compound, symmetry, system, method, remark, highest zone-center phonon frequency [cm⁻¹], lab value
4H-silicon carbide, P63mc, under +3% shear between [0001] and [1-100], non-SCC DFTB (tight binding), without LO-TO splitting, 815, "unstrained SiC (3C (zinc blende), F-43m): highest zone-centre phonon 797.5 cm⁻¹ (292 K, FTIR reflectance)"